KMg2GaO4 in No. 121 / optPBE-vdW / calculated minimum vertical band gap: 2.789 eV
YInCO in No. 186 / TPSSh / calculated minimum vertical band gap: 1.642 eV
Ge2SnS3Se3 in No. 156 / r2SCAN+D3(BJ) / calculated minimum vertical band gap: 0.675 eV
Ag2InGaTe4 in No. 82 / evGW@r2SCAN / calculated minimum vertical band gap: 1.136 eV; vs expt.: AgGa0.5In0.5Te2 (alloy, I-42d): band gap 1.12 eV (film, 295 K, optical absorption edge)
cubic double perovskite strontium aluminum niobate, ε_biax = +3% in the (111) plane / HSE06 / calculated minimum vertical band gap: 4.325 eV / E(ε) − E(0): 24.53 meV atom⁻¹ / average in-plane stress (tensile positive): 10.97 GPa
InGa5Sb6 in P3m1 / HSE12s / calculated minimum vertical band gap: 0.445 eV
GaSnIO6 in No. 149 / sX-LDA / calculated minimum vertical band gap: 2.040 eV
BaCd3Se4 in No. 194 / PBE0 / calculated minimum vertical band gap: 2.079 eV
Ba2MgSeO6 in No. 225 / HSE06 / calculated minimum vertical band gap: 2.886 eV / Voigt–Reuss–Hill shear modulus: 77.22 GPa / Young's modulus E in the Hill approximation: 193.2 GPa / elastic constant C11: 190.4 GPa / elastic constant C12: 98.74 GPa / elastic constant C44: 109.5 GPa
In3Al2N5 in I-4m2 / mBEEF / calculated minimum vertical band gap: 0.877 eV; vs expt.: Al0.40In0.60N (alloy, P63mc): optical gap 2.3 eV (film, 298 K, apparent gap, high residual carrier concentration, optical transmittance)
LaNiBi in F-43m, +3.6% shear strain between [001] and [110] / HISS+SOC / calculated minimum vertical band gap: 0.903 eV / E(ε) − E(0): 2.872 meV atom⁻¹ / shear stress τ: 1.021 GPa
Pb5CdS5Se in No. 156, uniaxial strain ∥ [0001]: +2% / HLE17 / calculated minimum vertical band gap: 1.458 eV
InSbSSe2 in No. 156 / HSE06+D3(BJ) / calculated minimum vertical band gap: 0.721 eV
ZnSnN2 in R-3m / LDA / calculated minimum vertical band gap: 0.693 eV
Ti2Sn3S7Se3 in No. 156 / LDA (remark: doubtful: the gap is so narrow that the bands may be crossed or inverted) / calculated minimum vertical band gap: 0.177 eV
LiTaRuGe in No. 216, in the unit cell of LiTaRuSi / HSE06 / calculated minimum vertical band gap: 2.283 eV
K2CdSiO4 in No. 82 / HSE06 / calculated minimum vertical band gap: 4.813 eV
AlSiCN in No. 156, uniaxial strain ∥ [11-20]: -0.8% / TASK / calculated minimum vertical band gap: 5.699 eV
HgZn5Se6 in C222 / PBEsol+D3 / calculated minimum vertical band gap: 0.883 eV
lanthanum mononitride (LaN) in No. 217 / HSE06 / calculated minimum vertical band gap: 1.538 eV
ZnIn4P4S in R3m / r2SCAN+SOC / calculated minimum vertical band gap: 0.953 eV
Mg2Pb3S3Se2 in No. 166 / HISS / calculated minimum vertical band gap: 1.623 eV
BaCdBO3F in No. 174 / HSE06 / calculated minimum vertical band gap: 5.224 eV
AgSbSe in No. 62 / LAK / calculated minimum vertical band gap: 0.399 eV